DFT results

| formula | space group | case | experimental value | theory | V/N [Å³/atom] |
|---|---|---|---|---|---|
| H₄ZnO₂Br₂ | C2/m, monoclinic | - | H4ZnO2Br2 (Immm): volume = 15.95 Å³/atom (diffraction) | HISS | 16 |
| Zr2Pt2GaSb | I-42d | at 1 GPa | - | DFT-PBEsol | 20 |
| ZnCd4S2Se3 | R3m | +1% biaxial strain in the (0001) plane | - | DFT-PBEsol | 26 |
| Cs₂SrCdCl₆ | Fm3̄m, cubic | (110)-plane biaxial strain: -1.6% | - | DFT-HSE06 | 32 |
| Au3SbSe4 | P-43m | - | - | DFT-HSE06 | 24 |
| In₄BAs₂PSb₂ | Cm, monoclinic | - | - | DFT-PBEsol | 26 |
| Li₂BaHfO₄ | I4̄2m, tetragonal | - | - | MACE-MPA-0 (machine-learned potential) | 15 |
| cubic calcium fluoride | - | -2% axial strain in the [110] direction | unstrained CaF2 (Fm-3m): volume = 13.58 Å³/atom (diffraction) | r2SCAN+D4 | 13 |
| SrY₂Te₄ | P2/m, monoclinic | - | - | SevenNet-0 (machine-learned potential) | 38 |
| CaO₃ | Aea2, orthorhombic | - | - | DFT-r2SCAN | 12 |
| HfPdCuSi₂ | I4̄m2, tetragonal | - | - | optB88-vdW | 15 |
| KNaTl2I4 | P2/m | -1.5% uniaxial strain along [100] | - | DFT (LDA) | 38 |
| CuIn₂PSe₂ | I4̄m2, tetragonal | - | - | SCAN+rVV10 | 25 |
| InGaAl₃P₅ | Imm2, orthorhombic | - | - | DFT-r2SCAN | 21 |
| ordered Cd₀.₆Hg₀.₄Se | I4̄m2, tetragonal | +2% axial strain in the [100] direction | - | r2SCAN+SOC | 29 |
| Hf2Ti2SSe7 | P3m1 | -1% biaxial strain in the (0001) plane | - | HSE06+D3(BJ) | 21 |